Simulation summary

crystal  space group  system  method  remark  volume [Å³/atom]  experiment
CoZnSb  #216  -  MS1  -  16.4  -
ZrReSi  #189  -  MACE-MPA-0 (machine-learned potential)  -  16.2  -
aluminum niobate (AlNbO4)  #216  -  DFT-PBEsol  -  23.7  -
fcc calcium  -  [111] axis strained uniaxially by +1.5%  MEAM (force field)  -  43.8  unstrained Ca (Fm-3m): volume 43.34 Å³/atom (diffraction)
fergusonite lutetium niobate  #15  (001)-plane biaxial strain: +1%  PET-MAD-S 1.6 (machine-learned potential)  -  11.9  -
GeSi4  #119  -  DFT (LDA)  -  20.0  -
In3AlSb4  #6  -  DFT-PBEsol  -  33.1  -
zirconium dialuminide (ZrAl2)  #191  [1-100] axis strained uniaxially by -3%  hybrid DFT (HSE06)  -  17.8  -
sodium bismuth titanate (NaBiTi2O6)  #25  -  DFT-PBEsol  doubtful: it relaxed to a cell whose proportions differ from the given one's by over 8%  12.1  -
TaMoS3Se  P3m1  -  SCAN+rVV10  -  19.4  -
magnesium indium selenide (MgIn2Se4)  #111  -  DFT-PBEsol  -  27.8  -
SrMgPdSn2  #22  -  mBEEF  -  24.9  -
La2Zn2Al4SiGe  Amm2  -  PET-OMAD-S (machine-learned potential)  -  19.0  -
LuZrF6  Fm-3m  -  DFT (r2SCAN)  -  19.1  -
YScAu  I4mm  -  HSEsol  -  23.9  -
Au3SnBi2  #139  -  DFT-PBEsol  -  24.2  -
Mo2Si  #164  -  SevenNet-l3i5 (machine-learned potential)  -  14.8  -
Mg3CdS4  #65  -  PBEsol+D3(BJ)  -  17.7  -
Mg2CdZn2Se5  #160  -  DFT (r2SCAN)  -  25.3  -
Fe5Ni  #123  [001] axis strained uniaxially by -3%  DFT-PBEsol  not the ground state  10.9  -
vanadium diantimonide (VSb2)  #140  -  r²SCAN+D3(BJ)  -  19.6  volume 20.18 Å³/atom (293 K, diffraction)
Ta2Pd3Ag  P4mm  -  MACE-MPA-0 (machine-learned potential)  -  16.4  -
TiTaNbIr  #216  -  SevenNet-0 (machine-learned potential)  -  16.5  -
TaTiHf2Nb2Si4  #10  -  DFT-PBEsol  -  16.0  -